Calculated properties

With DFT (PBEsol), we obtain for MgCd2ZnTe4 (Pmm2) (remark: without LO-TO splitting) a highest Γ-point phonon frequency of 250 1/cm.

With r2SCAN+rVV10, we obtain for Ge₂HfO₄ (P4₂/mbc, #135) a cell volume per atom of 15.3 A^3/atom.

Calculations on Al₆Y₂Zn (C2/m, #12) with DFT-LDA yield an electronic DOS in a window of about ±0.2 eV centered on the Fermi energy of 0.291 states/eV per atom.

With r2SCAN meta-GGA, we obtain for AlCu₂GaSe₂Te₂ (C2, #5) a ρ_calc of 5.397 g cm⁻³, a mean distance to the closest neighbouring atom of 2.473 angstrom, a unit cell dimension a of 8.247 angstrom, a lattice constant b of 11.52 angstrom, a c lattice constant of 5.826 angstrom and a lattice angle β of the conventional cell of 134.9 °.

Calculations on zinc-blende beryllium telluride with PET-OMat-S (machine-learned potential) yield a formation energy per atom of -0.38 eV per atom.

Calculations on AlAs₃Ga₂ (I4̄m2, #119) (at 1.5 GPa) with GFN1-xTB (tight binding) yield a cell volume per atom of 22.7 A^3/atom.

Calculations on Mg4IrPdIn2 (P-6m2) (on the lattice of Mg4IrNiIn2) with DFT (PBEsol) yield an electronic DOS in a window of about ±0.2 eV centered on the Fermi energy of 0.487 states/eV per atom.

With r2SCAN meta-GGA, we obtain for PdTiZr (P4/nmm, #129) (-1.6% biaxial strain in the (001) plane) an electronic DOS in a window of about ±0.2 eV centered on the Fermi energy of 0.898 states/eV per atom, an energy difference ΔE with respect to the unstrained lattice of 2.960 meV per atom and an average of the two in-plane principal stresses (tension taken as positive) of -0.882 GPa.

Calculations on Ni5Sn (C2/m) with PET-OMat-S (machine-learned potential) yield a cell volume per atom of 12.2 A^3/atom.

With PET-MAD-S 1.6 (machine-learned potential), we obtain for Al₃Cd₂La₆Zn (Cmmm, #65) a formation energy per atom of -0.36 eV per atom.

Calculations on CoMo₃Rh₂ (P6̄m2, #187) (at 4 GPa) with mBEEF yield an electronic DOS in a window of about ±0.2 eV centered on the Fermi energy of 0.916 states/eV per atom, a DOS spin polarization near E_F of -7.57 % and a maximum local spin moment of 1.046 μB.

Calculations on CuO₃Ta (R3̄, #148) with SCAN yield a calculated min. direct gap of 1.765 eV. Experiment gives CuO3Ta (R-3c) a band gap of 2.23 eV (powder, diffuse reflectance).

Calculations on Ruddlesden-Popper Ba₂O₄Zr (I4/mmm, #139) (-1.5% biaxial strain in the (001) plane) with r2SCAN meta-GGA yield a cell volume per atom of 16.6 A^3/atom. As measured, unstrained Ba2O4Zr (I4/mmm) has a volume of 17.16 Å³/atom (diffraction).

With mBEEF, we obtain for PbPdTi₆ (Pm3̄, #200) (remark: doubtful: the average over energy may be far from the value at the Fermi level itself, and can even change the other way) an electronic DOS in a window of about ±0.2 eV centered on the Fermi energy of 0.953 states/eV per atom.

With r2SCAN meta-GGA, we obtain for MoAl2 (P4/mmm) an electronic DOS in a window of about ±0.2 eV centered on the Fermi energy of 0.459 states/eV per atom, a ⟨v_F⟩ of 4.422 10⁵ m/s, a direction-averaged ω_p of 3.958 eV, a Drude plasma frequency for light polarized in the basal plane of 4.076 eV, an unscreened plasma frequency along c of 3.711 eV and an orientationally averaged ρλ figure of merit of 15.61 10⁻¹⁶ Ω m².

Calculations on MgZn4Se5 (R3m) with HSE06 hybrid DFT (remark: doubtful: it includes the strain energy of another functional's geometry) yield a formation energy per atom of -0.97 eV per atom.

Calculations on AgCuF₆ (R3̄, #148) (+1.2% biaxial strain in the (11-20) plane) with SevenNet-0 (machine-learned potential) (remark: without LO-TO splitting) yield a highest Γ-point phonon frequency of 403 1/cm.

With DFT (PBEsol), we obtain for Br₂F₄GeRb₂ (I4/mmm, #139) (+0.75% biaxial strain in the (100) plane) a cell volume per atom of 25.1 A^3/atom.

Calculations on AlV₅ (Cmmm, #65) with r2SCAN meta-GGA yield an electron-phonon coupling constant λ of 0.789 and an electronic MFP λ_e (T = 300 K) of 2.048 nm.

Calculations on Ag₂ScZn (Fm3̄m, #225) with HISS yield an electronic DOS in a window of about ±0.2 eV centered on the Fermi energy of 0.463 states/eV per atom, a ⟨v_F⟩ of 6.876 10⁵ m/s, a modulus of rigidity (Hill average) of 26.34 GPa, a Young's modulus (Voigt–Reuss–Hill average) of 72.05 GPa, an elastic tensor component C11 of 105.0 GPa and an elastic tensor component C12 of 83.92 GPa.

Calculations on Ag₅Pd (Cmmm, #65) (+2.4% biaxial strain in the (100) plane) with EAM (force field) yield a frequency of the lowest Γ-point optical mode (negative values denote imaginary frequencies) of 76.35 1/cm.

With DFT (PBEsol), we obtain for Ba2ZnAl (P4/mmm) a bulk elastic modulus of 25 GPa.

With r2SCAN meta-GGA, we obtain for CaCdZn2S4 (Amm2) (+1.5% uniaxial strain along [100], other dimensions held) a mean distance to the closest neighbouring atom of 2.426 angstrom, a shortest bond length from Zn to its first coordination sphere of 2.337 angstrom and a longest Zn bond length in the first coordination shell of 2.415 angstrom.

With HSE12s, we obtain for PtAg3 (Pm-3m) (+2% biaxial strain in the (111) plane) (remark: doubtful) a ⟨v_F⟩ of 11.76 10⁵ m/s.